* TaNbO5 (Pmn21), +1.5% biaxial strain in the (001) plane: SevenNet-0 (machine-learned potential) volume per atom 14.7 A^3/atom
* TaNbCN (P63mc): vdW-DF-C09 formation energy from the elements -1.12 eV atom⁻¹
* Sr2HfTaO6 (C2/m): DFT-r2SCAN (remark: doubtful: it includes the strain energy of another functional's geometry) formation energy from the elements -3.42 eV atom⁻¹
* WMoS3Se (P3m1): DFT-r2SCAN calculated lowest direct bandgap 0.954 eV
* MnNi2Si (Fm-3m): PET-OMat-S (machine-learned potential) C11 191.3 GPa, C12 194.8 GPa, C44 91.63 GPa
* AuIn (P4/mmm): DFT-PBE volume per atom 21.3 A^3/atom
* Pb3CdTe4 (I4/mmm): GFN1-xTB (tight binding) Hill shear modulus 37.18 GPa, isotropic Young's modulus in the Voigt–Reuss–Hill (VRH) scheme 96.84 GPa, highest Gamma-point phonon wavenumber of the calculated cell 152.8 cm-1, relative energy E_rel (reference: P4/mmm ordering) -9.600 meV per atom, Poisson's ratio from the Hill-averaged bulk and shear moduli 0.302
* InGaPAs (P3m1), +1% biaxial strain in the (11-20) plane: PBE0@PBE calculated lowest direct bandgap 1.597 eV
* SnSiC2 (P63mc), +0.75% uniaxial strain along [11-20]: SevenNet-l3i5 (machine-learned potential) volume per atom 13.3 A^3/atom
* InAlB2Sb4 (Cm), -3% biaxial strain in the (001) plane, other dimensions held: DFT-PBEsol mean nearest-neighbor separation 2.358 Å, minimum first-shell distance around Sb 2.229 Å, longest Sb–neighbour distance in the first coordination sphere 2.657 Å
* L1₁-ordered PtCu: DFT (LDA) basal-plane ρλ 6.547 10⁻¹⁶ Ω m², c-axis resistivity–mean free path product 14.22 10⁻¹⁶ Ω m²
* LaAs (P63/mmc), started as wurtzite: LAK ΔE relative to the B1 phase 190.7 meV per atom
* SnGe4STe4 (R3m): rev-vdW-DF2 volume per atom 27.1 A^3/atom
* In4Al2P3Sb3 (Cm): DFT-PBEsol volume per atom 27.8 A^3/atom
* Cd4Pb2S5Te (P3m1): PET-MAD-S 1.6+D3(BJ) (machine-learned potential) volume per atom 29.1 A^3/atom
* In2GeSiO7 (Cm): DFT-PBEsol volume per atom 12.4 A^3/atom
* TaVCSn (Pmm2): PET-MAD-S 1.6 (machine-learned potential) volume per atom 17.4 A^3/atom
* ScInN2 (C2/m): PET-MAD-S 1.6 (machine-learned potential) volume per atom 11.9 A^3/atom
* tungsten disulphide, ultrathin sheet, -2% biaxial strain in its plane: Stillinger-Weber (force field) E_strain 11.54 meV per atom, mean in-plane 2D stress (positive = tensile) -3.421 N/m
* silicon (Pm-3m): DFT-PBE mean density of states in a window of roughly ±0.2 eV centred on E_F 0.433 states/eV per atom
* wurtzite boron phosphide, at 5 GPa: PET-MAD-S 1.6 (machine-learned potential) (remark: without LO-TO splitting) ω_max(Γ) 835 cm-1; vs expt.: BP (zinc blende, F-43m) at ambient pressure: highest zone-centre phonon 794 cm⁻¹ (300 K, Raman scattering)
* Mo2S3Se, sheet, +2.4% biaxial strain in its plane: HSE06@PBE (remark: doubtful) electron affinity χ 4.42 eV
* low quartz (silicon dioxide): PBE+D4 volume per atom 12.3 A^3/atom; vs expt.: volume 12.56 Å³/atom (diffraction)
* spinel CdIn2O4 (Fd-3m): DFT-PBE m_e* 0.16 m_e